Simulation summary

Crystal  Symmetry  Case  Theory  Remark  Highest phonon wavenumber at q = 0 (without LO–TO splitting) [cm^-1]  experiment
CdAl₂Te₄  P4/nbm, No. 125  -  PBEsol  without LO-TO splitting  341  -
RbSbF₆  Fm-3m, No. 225  -  PBEsol  without LO-TO splitting  639  -
La₂AuCuGe₂  P-6m2, No. 187  -  HSE06  without LO-TO splitting  203  -
ordered Mg₀.₂₅Zn₀.₇₅S₀.₅Se₀.₅  R3m, No. 160  -1% [0001] uniaxial strain  PBEsol  without LO-TO splitting  380  -
ordered Mg₀.₂₅Cd₀.₇₅S₀.₇₅Se₀.₂₅  P3m1, No. 156  +2.4% biaxial (0001) strain at constant perpendicular cell length  PBEsol  without LO-TO splitting  299  -
β-cristobalite SiO₂  I-42d, No. 122  -  r²SCAN  without LO-TO splitting  1138  SiO2 (P42/mnm): highest zone-centre phonon 966.2 cm⁻¹ (Raman)
Pb2ZnS3  Immm  -  MACE-MPA-0 (machine-learned potential)  without LO-TO splitting  228  -
Tl₃H₂F  Immm, No. 71  pressure: 1.5 GPa  HSE06  without LO-TO splitting  489  -
Ga2Al4P3As3  P3m1  -  r2SCAN+D4  without LO-TO splitting  467  -
In₂S₂Se  Imm2, No. 44  -  PET-OMAD-S (machine-learned potential)  without LO-TO splitting  294  -
AlN  R3m, No. 160  -  PBEsol  without LO-TO splitting  844  AlN (F-43m): highest zone-centre phonon 646 cm⁻¹ (film, infrared spectroscopic ellipsometry)
Sr4CaS5  I4/mmm  -  r²SCAN  without LO-TO splitting  294  -
BaAl₂Te₄  I422, No. 97  -  PET-OMAD-S (machine-learned potential)  without LO-TO splitting  338  -
TiAl  Fd-3m, No. 227  -  PBEsol  without LO-TO splitting  300  -
ordered Ti₂Ga₀.₅In₀.₅  P-6m2, No. 187  -  HSE06  without LO-TO splitting  305  -
B7N4P3  I-4m2  at 4.5 GPa  PBEsol  without LO-TO splitting  1073  -
BeGaAlTe₄  I-4, No. 82  -  HISS+SOC  without LO-TO splitting  463  -
TiV3Ru4  P4/mmm  -  PBEsol  without LO-TO splitting  285  -
LaPdSn₂Si  I4mm, No. 107  -  HSE06  without LO-TO splitting  347  -
SbS  P-3m1, No. 164  +0.75% [11-20]/[0001] shear strain  PET-OMat-S+D3(BJ) (machine-learned potential)  without LO-TO splitting  264  -
Ge₃Si₂C  P3m1, No. 156  -0.5% (10-10) biaxial strain  SevenNet-0 (machine-learned potential)  without LO-TO splitting  680  -
Li₂CaI₄  Cmmm, No. 65  -  r2SCAN+D3(BJ)  without LO-TO splitting  269  -
Ti₂MoRu  P4/mmm, No. 123  -  SevenNet-0 (machine-learned potential)  without LO-TO splitting  267  -
NiMnCr₄Se₈  F-43m, No. 216  -  r²SCAN  doubtful: the run may have ended in a false, metastable or unconverged electronic or spin state; without LO-TO splitting  297  -
Zr2TiS3H3Cl3  Cm  -  r2SCAN+D3(BJ)  without LO-TO splitting  1421  -
Mo₆As₅P  P-62m, No. 189  -  r²SCAN  without LO-TO splitting  362  -
Bi₂OS₂  P4/nmm, No. 129  -  HSE06+D3  without LO-TO splitting  497  -
Na₂LiInI₄  I4/mmm, No. 139  -  HISS+SOC  without LO-TO splitting  256  -
HgZnCdSe3  Cc  -1% uniaxial strain along [010]  r²SCAN  without LO-TO splitting  209  -
Ti₂RhPtGa₂  P-6m2, No. 187  +0.8% (0001) biaxial strain  HSE06  without LO-TO splitting  308  -
Ti₅VC₃  P31m, No. 157  -  PET-OMAD-S (machine-learned potential)  without LO-TO splitting  667  -
ordered Sc₀.₅Ga₀.₅N  P2/m, No. 10  -1.2% (100) biaxial strain  PBEsol  without LO-TO splitting  701  -